Simulation summary

monoclinic CaCdI$_4$ (No. 12) by r2SCAN+D3(BJ)+SOC -> computed direct band gap 2.524 eV
monoclinic ordered Cs$_{0.6}$Rb$_{0.4}$I (No. 12), (100) facet, 22.9 Å film by DFT (LDA) -> computed direct band gap 2.746 eV
trigonal P (phosphorus) (No. 164), two-dimensional (2D) nanosheet, 1 layer by HSE06+D3(BJ) -> computed direct band gap 3.043 eV [observed: P (black phosphorus, monolayer, Cmce): optical gap 1.75 eV (monolayer, photoluminescence)]
monoclinic NaO$_2$Cl (No. 15), (100) facet, 11.6 Å film by HISS -> computed direct band gap 5.560 eV
orthorhombic ordered MgS$_{0.5}$Se$_{0.5}$ (No. 59) by HSE06@PBE -> computed direct band gap 2.974 eV
Lu2O3 (R-3c), (0001) surface, 9.8 Å film by DFT-HSE06 -> computed direct band gap 3.368 eV [observed: bulk Lu2O3 (Ia-3): band gap 5.5 eV]
tetragonal K$_2$SCl$_4$Br$_2$ (No. 87), (101) facet, 5.7 Å film by DFT-r2SCAN -> computed direct band gap 2.421 eV
monoclinic ordered Rb$_{0.2}$Na$_{0.8}$I (No. 12), (010) facet, 4.6 Å film by DFT-PBEsol -> computed direct band gap 3.586 eV
tetragonal ordered Hg$_{0.6}$Zn$_{0.4}$Te (No. 119), (100) facet, 8.9 Å film by DFT-HSE06 -> computed direct band gap 1.565 eV
monoclinic ZnWO$_4$ (zinc tungstate) (No. 14), (010) facet, 11.7 Å film by DFT-PBEsol -> computed direct band gap 2.332 eV
Lu2MoO6 (I-42m), (101) surface, 15.4 Å film by DFT-HSE06 -> computed direct band gap 4.685 eV
monoclinic CsSbF$_4$ (cesium tetrafluoroantimonate(III)) (No. 5), (100) facet, 7.5 Å film by HSE03 -> computed direct band gap 5.520 eV
monoclinic ordered InGa$_{0.5}$Al$_{0.5}$Se$_3$ (No. 15) by GW (G0W0@r2SCAN) -> computed direct band gap 1.623 eV
cubic Fr$_3$IrF$_6$ (No. 225), (110) facet, 6.8 Å film by HSE12s (remark: doubtful: the cells may differ in a second way, such as a distortion that only some of them made, so their differences needn't come from the stated change) -> computed direct band gap 3.255 eV
triclinic MoNCl$_3$ (molybdenum nitride trichloride) (No. 2) by r2SCAN+rVV10 -> computed direct band gap 1.889 eV
trigonal MgYCuP$_2$ (No. 156) by DFT-HSE06 -> computed direct band gap 2.050 eV
ZnInPS (R3m) by vdW-DF2 -> computed direct band gap 0.608 eV
In2B2PAs3 (Cm), (010) surface, 3.7 Å film by DFT-PBEsol -> computed direct band gap 1.171 eV
monoclinic ordered Rb$_{0.2}$K$_{0.8}$F (No. 12) by HISS -> computed direct band gap 9.093 eV
FrKI2 (R-3m), (10-10) surface, 12.0 Å film by DFT-HSE06 -> computed direct band gap 3.263 eV
tetragonal LaZnSi (No. 119), (100) facet, 4.2 Å film by DFT-HSE06 -> computed direct band gap 0.442 eV
monoclinic BiSb$_2$GaTe$_6$ (No. 8), two-dimensional (2D) nanosheet, 3 layers by r2SCAN+D3(BJ)-ATM -> computed direct band gap 0.539 eV
tetragonal RbMgAgTe$_2$ (No. 119), (100) facet, 13.4 Å film by HISS+SOC (remark: doubtful: the cells may differ in a second way, such as a distortion that only some of them made, so their differences needn't come from the stated change) -> computed direct band gap 2.442 eV
monoclinic Pt$_3$SeS$_5$ (No. 8), two-dimensional (2D) nanosheet, 2 layers by DFT (LDA) -> computed direct band gap 0.988 eV
rhombohedral TaVMo$_2$O$_{11}$ (No. 160), two-dimensional (2D) nanosheet, 1 layer by rev-vdW-DF2 -> computed direct band gap 1.375 eV
hexagonal CaZnOS (calcium zinc oxysulfide) (No. 186), (11$\bar{2}$0) facet, 5.6 Å film by DFT (LDA) -> computed direct band gap 2.473 eV [observed: bulk CaZnOS (P63mc): band gap 4.27 eV (powder, diffuse reflectance)]
orthorhombic Ba$_2$HgAsBi (No. 36), (100) facet, 9.5 Å film by DFT-HSE06 -> computed direct band gap 0.631 eV
CsInBr2 (C2/c) by DFT-HSE06 -> computed direct band gap 2.967 eV
trigonal MgZn$_2$O$_3$ (No. 164), (10$\bar{1}$0) facet, 10.4 Å film by HSE12s -> computed direct band gap 1.557 eV [observed: MgZn2O3 (alloy, P63mc): band gap 3.99 eV (film, optical transmission)]
PbN3Br (Pnma), (010) surface, 6.3 Å film by DFT-PBEsol -> computed direct band gap 2.148 eV
monoclinic SrSbO$_2$Cl (No. 11), (110) facet, 10.5 Å film by DFT-PBEsol -> computed direct band gap 3.185 eV
FrICl2 (R-3m, no. 166) by DFT-HSE06 -> computed direct band gap 3.803 eV, hole conductivity effective mass (directional harmonic mean) 1.703 m_e